Cs₂KAt₃ (P3̄m1, trigonal) was studied in PET-MAD-S 1.6 (machine-learned potential) (remark: doubtful: it relaxed to a cell whose proportions differ from the given one's by over 8%; without LO-TO splitting), where its highest optical phonon frequency at Γ equals 111 cm^-1.

ordered Si₀.₁₂₅Ge₀.₈₇₅ (P4̄m2, tetragonal) (-1% uniaxial strain along [110]) was studied in DFT-HSE06 (remark: without LO-TO splitting), where its highest optical phonon frequency at Γ equals 406 cm^-1.

ZrPtPdMg (F4̄3m, cubic) was studied in DFT-HSE06 (remark: without LO-TO splitting), where its highest optical phonon frequency at Γ equals 268 cm^-1.

Within DFT-PBEsol, WO₃ (Pbcm, orthorhombic) (+0.75% uniaxial strain along [100]) (remark: without LO-TO splitting) is found to have a highest optical phonon frequency at Γ of 1039 cm^-1.

Within DFT-HSE06, ZrNi₂Cu₃ (P6/mmm, hexagonal) (remark: without LO-TO splitting) is found to have a highest optical phonon frequency at Γ of 354 cm^-1.

Within DFT-PBEsol, Ag₂CuAl (P4mm, tetragonal) (remark: without LO-TO splitting) is found to have a highest optical phonon frequency at Γ of 266 cm^-1.

AgSc2AsSe2 (I-4m2) was studied in DFT-r2SCAN (remark: without LO-TO splitting), where its highest optical phonon frequency at Γ equals 278 cm^-1.

MgScTiCSn (Pmmm, orthorhombic) (+1.5% uniaxial strain along [010]) was studied in DFT-PBEsol (remark: without LO-TO splitting), where its highest optical phonon frequency at Γ equals 571 cm^-1.

Within MACE-MPA-0+D3(BJ) (machine-learned potential), YPSe₄ (P1̄, triclinic) (remark: without LO-TO splitting) is found to have a highest optical phonon frequency at Γ of 428 cm^-1.

ordered Cd₀.₈Mg₀.₂S₀.₈Se₀.₂ (R3m, rhombohedral) (+2.4% biaxial strain in the (11-20) plane) was studied in DFT-r2SCAN (remark: without LO-TO splitting), where its highest optical phonon frequency at Γ equals 353 cm^-1.

NiAs-type CrSe was studied in MACE-MPA-0 (machine-learned potential) (remark: not the ground state; without LO-TO splitting), where its highest optical phonon frequency at Γ equals 183 cm^-1.

Within PET-OMat-S (machine-learned potential), RbBrF6 (R-3m) (remark: without LO-TO splitting) is found to have a highest optical phonon frequency at Γ of 538 cm^-1. In experiments on RbBrF6 (R-3), the highest zone-centre phonon is 564 cm⁻¹ (powder, Raman spectroscopy at room temperature).

V₅Mo₂ (R3̄m, rhombohedral) (on the lattice of Nb5Mo2) was studied in DFT-PBEsol (remark: without LO-TO splitting), where its highest optical phonon frequency at Γ equals 186 cm^-1.

ZrCuSi₂ (P4/nmm, tetragonal) (on the lattice of ZrCuGe2) was studied in DFT-r2SCAN (remark: without LO-TO splitting), where its highest optical phonon frequency at Γ equals 323 cm^-1.

Within DFT-PBEsol, AgNi₂VS₄ (P4̄2m, tetragonal) (+2.4% uniaxial strain along [110]) (remark: without LO-TO splitting) is found to have a highest optical phonon frequency at Γ of 446 cm^-1.

Within DFT-PBEsol, RaCaSe₂ (R3̄m, rhombohedral) (remark: without LO-TO splitting) is found to have a highest optical phonon frequency at Γ of 199 cm^-1.

LiScSn₂O₆ (R3, rhombohedral) (+2.4% uniaxial strain along [0001], other dimensions held) was studied in DFT-PBEsol (remark: without LO-TO splitting), where its highest optical phonon frequency at Γ equals 652 cm^-1.

HfPt₃S₈ (P3̄m1, trigonal) (+3% biaxial strain in the (0001) plane, other dimensions held) was studied in MACE-MPA-0+D3(BJ) (machine-learned potential) (remark: without LO-TO splitting), where its highest optical phonon frequency at Γ equals 321 cm^-1.

Within rVV10, MgY₂Se₄ (R3̄m, rhombohedral) (remark: without LO-TO splitting) is found to have a highest optical phonon frequency at Γ of 261 cm^-1.

Within HISS, BaCdAu2Zn (F222) (remark: without LO-TO splitting) is found to have a highest optical phonon frequency at Γ of 125 cm^-1.

Within HSE06+D3(BJ), Hf₂TiTe₆ (P3̄m1, trigonal) (remark: without LO-TO splitting) is found to have a highest optical phonon frequency at Γ of 290 cm^-1.

Within SevenNet-0 (machine-learned potential), Sc6Sn2O (Fm-3m) (remark: without LO-TO splitting) is found to have a highest optical phonon frequency at Γ of 224 cm^-1.

Within PET-MAD-S 1.6 (machine-learned potential), Ta₂Hf₅ (I4/mmm, tetragonal) (remark: without LO-TO splitting) is found to have a highest optical phonon frequency at Γ of 155 cm^-1.

Within DFT-PBEsol, cubic Cu₃N (+3% uniaxial strain along [111]) (remark: without LO-TO splitting) is found to have a highest optical phonon frequency at Γ of 685 cm^-1. In experiments on Cu3N (cubic anti-ReO3, Pm-3m), the highest zone-centre phonon is 629.1 cm⁻¹ (film, FTIR reflectivity and transmissivity).